LuBiTi₂O₆ [P4/mmm] / r²SCAN / density of states within about 0.2 eV of the Fermi level: 0.617 states/eV per atom
ordered InSe₀.₇₅S₀.₂₅ [P3m1] / LDA / lowest optical phonon at the zone centre (negative if imaginary): 21.83 cm⁻¹
hexagonal GaN / PBEsol0 / theoretical smallest direct gap: 3.680 eV; vs experiment: band gap 3.39 eV (300 K)
YVO₃ [Pnma], started as P21/c / PET-OMat-S (machine-learned potential) / volume: 11.7 Å³ per atom; vs experiment: volume 11.14 Å³/atom (diffraction)
NaLiB₂O₄ [I-4], -2.4% uniaxial strain along [110] / GGA-PBE / volume: 8.1 Å³ per atom
La₃Si₂N₃O₄ [Immm] / HSE03 / theoretical band gap: 1.90 eV
Ru₃CN₂ [Amm2] / r²SCAN / formation energy: 0.62 eV per atom
ilmenite NaSbO3 [R-3] / GGA-PBE / volume: 13.6 Å³ per atom; vs experiment: volume 12.92 Å³/atom (diffraction)
hexagonal Co₂Ge [P6₃/mmc], at 5 GPa / rev-vdW-DF2 / volume: 11.3 Å³ per atom
ordered CoGe₀.₆₂₅Si₀.₃₇₅ [R3] / GGA-PBE / lattice constant a: 6.434 Å / lattice constant c: 15.86 Å / density: 8.049 g/cm³ / mean distance to the nearest neighbour: 2.342 Å / shortest distance from Co to its first shell of neighbours: 2.320 Å / longest distance from Co to its first shell of neighbours: 2.893 Å
W₂Mo₂S₇Se [P3m1] / GFN1-xTB (tight binding) / hole mass (harmonic mean over directions): 0.796 m_e / shear modulus (Hill average): 30.25 GPa / Young's modulus (Hill average): 77.25 GPa / elastic constant C11: 175.6 GPa / elastic constant C12: 37.82 GPa
HfMoN₂F₂ [P-4m2] / revPBE / formation energy: -1.61 eV per atom
Ag₃NbS₄ [P-43m] / GGA-PBE / hole mass (harmonic mean over directions): 0.822 m_e / shear modulus (Hill average): 12.63 GPa / Young's modulus (Hill average): 32.95 GPa / elastic constant C11: 58.27 GPa / elastic constant C12: 12.90 GPa
CdGeN₂ [P3m1], +1% biaxial strain in the (0001) plane / GGA-PBE / volume: 14.2 Å³ per atom
Pd₃Nb₂Se₈ [Pbam], -3.6% biaxial strain in the (010) plane / GGA-PBE / volume: 23.1 Å³ per atom
ordered Zr₀.₅Ti₀.₅O₂ [I-4m2], -1% biaxial strain in the (001) plane / r²SCAN / hole mass (harmonic mean over directions): 3.041 m_e / energy relative to the unstrained cell: 2.196 meV/atom / mean in-plane stress, positive in tension: -2.739 GPa
HgI [Fm-3m] / rev-vdW-DF2 / volume: 33.6 Å³ per atom; vs experiment: HgI (I4/mmm): volume 34.92 Å³/atom (150 K, diffraction)
SrHfSb₂S₂ [P4mm] / GGA-PBE / density: 6.436 g/cm³ / mean distance to the nearest neighbour: 2.759 Å / lattice constant a: 4.085 Å / lattice constant c: 8.872 Å / mean distance from the S site to its first shell of neighbours: 3.262 Å
TiTaCo3Al3 [Pmm2], at 6 GPa / GGA-PBEsol / longest distance from Ta to its first shell of neighbours: 2.754 Å / change in volume: -3.192 %
In₃PAs₂ [P3m1] / r²SCAN+rVV10 / shear modulus (Hill average): 30.34 GPa / Young's modulus (Hill average): 78.55 GPa / elastic constant C11: 111.0 GPa / elastic constant C12: 43.62 GPa / elastic constant C13: 36.38 GPa
TiSiO4 [F-43m], on the lattice of GeSiO4 / PW91 / theoretical band gap: 4.66 eV
delta-Ga₂O₃ / GGA-PBEsol / density: 6.214 g/cm³ / mean distance to the nearest neighbour: 1.945 Å / lattice constant a: 9.289 Å / mean distance from the Ga site to its 6 nearest neighbours: 2.002 Å; vs experiment: Ga2O3 (Ia-3): a = 9.255 Å (film, X-ray diffraction); Ga2O3 (α (corundum), R-3c): density 6.4762 g/cm³ (297 K, X-ray density)
wurtzite InSb / r²SCAN / elastic constant C44: 16.68 GPa / Poisson's ratio (Hill average): 0.279 / Vickers hardness (empirical estimate): 3.224 GPa / longitudinal speed of sound in a polycrystal: 3.535 km/s / transverse speed of sound in a polycrystal: 1.957 km/s / elastic Debye temperature: 198.0 K; vs experiment: InSb (F-43m): Poisson's ratio 0.298 (isotropic average of measured elastic constants), longitudinal speed of sound 3.7 km/s, transverse speed of sound 1.91 km/s (293 K); InSb (sphalerite, F-43m): Vickers hardness 220 kgf/mm² (square pyramid, H50); InSb (zincblende, F-43m): Debye temperature 200 K (0 K)
Zn₂InAl₃O₈ [Cm], -4.5% biaxial strain in the (010) plane / GGA-PBE / theoretical band gap: 2.33 eV
InCuSnBi [P3m1] / rSCAN / density of states within about 0.2 eV of the Fermi level: 0.491 states/eV per atom / mean Fermi velocity: 8.643 10⁵ m/s
TiSi₂O₆ [C2], +1.6% biaxial strain in the (001) plane / GGA-PBEsol / energy relative to the unstrained cell: 0.916 meV/atom / mean in-plane stress, positive in tension: 0.974 GPa
trigonal Ti₂C [R-3m], -1% biaxial strain in the (10-10) plane / GGA-PBE / volume: 13.1 Å³ per atom
La₂TiBiO₆ [R3], at 4 GPa / HSE (remark: doubtful: the step to a band edge, which was taken from another method's bands, may not hold here) / theoretical band gap: 0.91 eV
cubic BaTiO₃ [Pm-3m], +2% uniaxial strain along [111] / GGA-PBEsol / electron effective mass: 0.57 electron masses; vs experiment: BaTiO3 (P4mm): electron mass 6.5 m_e (n-type)
TiVSnS₆, freestanding sheet, -1% biaxial strain in its plane / r²SCAN / work function: 5.96 eV
ZrWSi₄ [P2] / MACE-MPA-0 (machine-learned potential) / shear modulus (Hill average): 117.1 GPa / Young's modulus (Hill average): 293.2 GPa / Poisson's ratio (Hill average): 0.252 / longitudinal speed of sound in a polycrystal: 6.992 km/s / transverse speed of sound in a polycrystal: 4.027 km/s / elastic Debye temperature: 541.7 K
Ge3Si3N8 [C2], +3.6% uniaxial strain along [100] / HSE06@PBE / theoretical smallest direct gap: 4.062 eV